alpha-TeO₂ [P4₁2₁2] / HSE06@PBE / computed minimum vertical band gap: 4.170 eV; vs measured: smallest direct gap = 3.79 eV (alpha-TeO2 (paratellurite), powder, diffuse reflectance spectroscopy)
Ge / hybrid DFT (HSE06) / computed minimum vertical band gap: 0.319 eV